Simulation summary

PBEsol run on rock-salt ZrS in No. 225 finished: mean atomic volume = 17.3 Å³/atom [experimental value: ZrS (P4/nmm): volume 19.88 Å³/atom (diffraction)]
PET-MAD-S 1.6 (machine-learned potential) run on Li2CuBi in No. 225, under 8 GPa pressure finished: mean atomic volume = 14.6 Å³/atom
PET-MAD-S 1.6 (machine-learned potential) run on Ru7Pt3 in No. 38, under uniaxial strain of -1.2% in the [001] direction finished: mean atomic volume = 13.9 Å³/atom
r2SCAN run on rutile-type WO2 finished: mean atomic volume = 11.1 Å³/atom [experimental value: WO2 (P21/c): volume 11.09 Å³/atom (diffraction)]
PET-OMat-S (machine-learned potential) run on Ti4CN3 in No. 65, biaxially strained by +0.8% in the (010) plane finished: mean atomic volume = 9.9 Å³/atom
PBE run on In3Au5O4 in No. 12 finished: mean atomic volume = 20.0 Å³/atom
LDA run on AgMgBO3 in No. 194 finished: mean atomic volume = 10.1 Å³/atom
rigid-ion Morse (force field) run on ordered Mg0.5Zn0.5O in No. 160, biaxially strained by +1.5% in the (0001) plane finished: mean atomic volume = 12.1 Å³/atom
SevenNet-l3i5 (machine-learned potential) run on Al3InP4 in P-43m finished: mean atomic volume = 22.1 Å³/atom
PET-OMAD-S (machine-learned potential) run on AgAlMo2O8 in No. 164, under 1.5 GPa pressure finished: mean atomic volume = 13.7 Å³/atom
PBEsol run on Ga6N5P in No. 8, biaxially strained by +3% in the (001) plane finished: mean atomic volume = 13.1 Å³/atom
PBE+U run on TlInVO4 in No. 164 finished: mean atomic volume = 17.1 Å³/atom
PET-OMat-S+D3(BJ) (machine-learned potential) run on ZrSiTe in No. 129, biaxially strained by -0.5% in the (100) plane finished: mean atomic volume = 20.1 Å³/atom [experimental value: unstrained ZrSiTe (P4/nmm): volume 21.66 Å³/atom (295 K, diffraction)]
PBE run on Ga-I, under 8 GPa pressure finished: mean atomic volume = 18.0 Å³/atom [experimental value: Ga (Cmce) at ambient pressure: volume 19.59 Å³/atom (diffraction)]
GFN1-xTB (tight binding) run on TiO2(B) in No. 12, under uniaxial strain of +1.2% in the [010] direction finished: mean atomic volume = 10.6 Å³/atom [experimental value: unstrained TiO2 (P42/mnm): volume 10.41 Å³/atom (diffraction)]
PBEsol run on InGaO3 in R-3, -0.5% uniaxial strain along [1-100] finished: mean atomic volume = 11.2 Å³/atom [experimental value: unstrained InGaO3 (P63/mmc): volume 11.42 Å³/atom (diffraction)]
rev-vdW-DF2 run on ordered GeS0.5Se0.5 in No. 31 finished: mean atomic volume = 22.3 Å³/atom
PBEsol run on Mg2AsF in No. 166, under 10 GPa pressure finished: mean atomic volume = 14.4 Å³/atom
SevenNet-l3i5 (machine-learned potential) run on IrCo3GeSi3 in No. 146, under 10 GPa pressure finished: mean atomic volume = 11.4 Å³/atom
PBE+D4 run on InGaN2 in P-4m2, +0.5% biaxial strain in the (001) plane finished: mean atomic volume = 13.5 Å³/atom
TPSS run on Au3Si in No. 225 finished: mean atomic volume = 17.1 Å³/atom
PBE run on P2TeO8 in No. 58, biaxially strained by +3% in the (001) plane finished: mean atomic volume = 13.6 Å³/atom
r2SCAN run on Mo3C2 in No. 194 finished: mean atomic volume = 12.2 Å³/atom
PBE run on Sn2CSi in No. 160, biaxially strained by -1% in the (0001) plane finished: mean atomic volume = 21.5 Å³/atom